DFT results

At the PBE+D3(BJ) level, trigonal VSSe [P3m1] shows a cell parameter a of 3.216 Å, a lattice constant c of 17.53 Å, a ρ of 5.141 g/cc, an average nearest-neighbor distance ⟨dNN⟩ of 2.380 Å and a mean interlayer spacing ⟨d⟩ of 5.843 Å. According to DFT (PBEsol), rhombohedral Cd2AsCl [R3m] (ε_biaxial = +2.4%, strain plane (0001) in the ordered-cell basis) has a cell parameter a of 4.509 Å and a lattice constant c of 19.98 Å. According to DFT (PBEsol), monoclinic AlBNP [Cm] has a cell parameter a of 12.34 Å, a b of 3.070 Å, a lattice constant c of 5.070 Å, a ρ of 2.907 g/cc, an average nearest-neighbor distance ⟨dNN⟩ of 1.788 Å and a β angle of the conventional unit cell of 100.2 deg. At the DFT (r2SCAN) level, Mg substituting for Ga (site 1 of 2) in Ga2AlSb3 [C2221] (25% Mg) shows a cell parameter a of 6.149 Å, a b of 18.86 Å, a lattice constant c of 6.164 Å, an average distance from the dopant site to its 4 nearest neighbors of 2.773 Å and a per-atom volume change ΔV/V0 of 2.493 %. According to DFT (r2SCAN), silicon on the aluminum site (Si(Al)) in hexagonal Ti4AlC2As [P-6m2] (site fraction 1/4) has a cell parameter a of 3.124 Å, a lattice constant c of 12.76 Å, an average distance from the dopant site to its 12 nearest neighbors of 2.972 Å and a per-atom volume change ΔV/V0 of -1.027 %. According to DFT (r2SCAN), aluminum on the indium site (Al(In)) in tetragonal ordered Sc0.8In0.2N [I4/m] (site fraction 1/4) has a cell parameter a of 7.143 Å, a lattice constant c of 4.513 Å, an average distance from the dopant site to its 6 nearest neighbors of 2.176 Å and a per-atom volume change ΔV/V0 of -1.743 %. At the DFT (PBEsol) level, phosphorus on the silicon site (P(Si)) (next to 1 C) in cubic Si7C [P-43m] (site fraction 1/28) shows a cell parameter a of 5.159 Å, a mean dopant–nearest-neighbour distance of 2.005 Å and a per-atom volume change ΔV/V0 of -0.486 %. According to DFT (PBEsol), oxygen on the nitrogen site (O(N)) (next to 6 Hf) in cubic Hf3NbN4 [Pm-3m] (site fraction 1/16) has a cell parameter a of 4.464 Å, an average distance from the dopant site to its 6 nearest neighbors of 2.298 Å and a per-atom volume change ΔV/V0 of 0.039 %. According to DFT (PBE), HfSiO4 [Cmmm] has a cell parameter a of 6.371 Å, a b of 6.563 Å, a lattice constant c of 2.971 Å, a ρ of 7.232 g/cc, an average nearest-neighbor distance ⟨dNN⟩ of 1.862 Å and a minimum distance between any two atoms of 1.781 Å. Experimentally, HfSiO4 (hafnon, zircon type, I41/amd) has a density of 7 g/cm³. At the PBE+D3(BJ) level, trigonal ordered HfS0.5Se0.75Te0.75 [P3m1] shows a cell parameter a of 3.744 Å and a lattice constant c of 24.89 Å. According to DFT (PBEsol), trigonal Y3ScO6 [P3m1] has a cell parameter a of 3.577 Å and a lattice constant c of 11.39 Å. At the PBE+D3(BJ) level, ZrSnSe4 [C2/m] shows a cell parameter a of 13.59 Å, a b of 3.770 Å, a lattice constant c of 6.695 Å, a ρ of 5.772 g/cc, an average nearest-neighbor distance ⟨dNN⟩ of 2.701 Å and a β angle of the conventional unit cell of 118.1 deg. According to DFT (PBE), SrPd2As2 [I4/mmm] has a cell parameter a of 4.445 Å and a lattice constant c of 10.37 Å. Experimentally, SrPd2As2 (I4/mmm) has a = 4.376, c = 10.167 Å (ThCr2Si2-type, collapsed tetragonal, powder XRD). According to PBE+D3(BJ), rhombohedral TiBr3 [R-3] has a cell parameter a of 6.297 Å and a lattice constant c of 18.58 Å. Experimentally, it has a = 6.47, c = 18.65 Å (α, 298 K). According to PBE+D3(BJ), arsenic on the selenium site (As(Se)) (site 2 of 4) in trigonal HfSSe [P3m1] (dopant: As, 25%) has a cell parameter a of 3.615 Å, a lattice constant c of 23.66 Å, an average distance from the dopant site to its 3 nearest neighbors of 2.737 Å and a per-atom volume change ΔV/V0 of -2.400 %. According to DFT (PBEsol), Ag substituting for Hg (site 1 of 2) in HgZnS2 [P3m1] (1 in 8) has a cell parameter a of 3.931 Å, a lattice constant c of 13.14 Å, an average distance from the dopant site to its 4 nearest neighbors of 2.428 Å and a per-atom volume change ΔV/V0 of -1.140 %. According to DFT (PBEsol), a (110) film of HfSnS4 (about 8 Å thick ({100} on the underlying cubic axes)) has a cell parameter a of 7.302 Å, a b of 7.302 Å, an average nearest-neighbor distance ⟨dNN⟩ of 2.439 Å and a geometric thickness (center to center of the outermost atoms) of 5.892 Å. According to DFT (PBEsol), iron on the manganese site (Fe(Mn)) in trigonal MnTe [P-3m1] (site fraction 1/18) has a cell parameter a of 3.982 Å, a lattice constant c of 6.179 Å, an average distance from the dopant site to its 8 nearest neighbors of 2.816 Å and a per-atom volume change ΔV/V0 of -1.194 %. At the DFT (PBE) level, trigonal K2PtC2 [P-3m1] shows a cell parameter a of 5.201 Å, a lattice constant c of 5.240 Å, a ρ of 4.022 g/cc, an average nearest-neighbor distance ⟨dNN⟩ of 2.127 Å and a K–neighbour distance averaged over the 15 closest atoms of 3.574 Å. Measurements on it find a = 5.123 Å (298 K, neutron powder diffraction). According to DFT (PBEsol), BC8 Ge has a cell parameter a of 6.948 Å, a ρ of 5.753 g/cc, an average nearest-neighbor distance ⟨dNN⟩ of 2.459 Å and a d_min (non-H atoms only) of 2.459 Å. In experiments on it, a = 6.932 Å and the density is 5846 kg/m³ (δ, cubic, metastable, decompressed from high pressure). According to DFT (PBEsol), orthorhombic MnFeCo [Fmm2] has a cell parameter a of 2.731 Å, a b of 3.951 Å, a lattice constant c of 11.93 Å, a ρ of 8.755 g/cc, an average nearest-neighbor distance ⟨dNN⟩ of 2.402 Å and a minimum distance between any two atoms of 2.402 Å. At the DFT (PBEsol) level, trigonal InAlNSb [P3m1] shows a cell parameter a of 3.874 Å, a lattice constant c of 6.554 Å, a ρ of 5.410 g/cc, an average nearest-neighbor distance ⟨dNN⟩ of 2.155 Å and a minimum distance between any two atoms of 1.863 Å. At the DFT (PBE) level, orthorhombic Co3Ni3P4 [Pmm2] shows a cell parameter a of 3.165 Å, a b of 6.395 Å, a lattice constant c of 5.838 Å, a ρ of 6.699 g/cc, an average nearest-neighbor distance ⟨dNN⟩ of 2.183 Å and a Ni–neighbour distance averaged over the 4 closest atoms of 2.241 Å. According to DFT (r2SCAN), ferroelectric CsH2PO4 has a cell parameter a of 4.920 Å, a b of 6.310 Å, a lattice constant c of 7.915 Å and a β angle of the conventional unit cell of 107.1 deg. Measurements on CsH2PO4 (P21) find a = 7.899, b = 6.294, c = 4.898 Å (100 K, on the paper's own axes).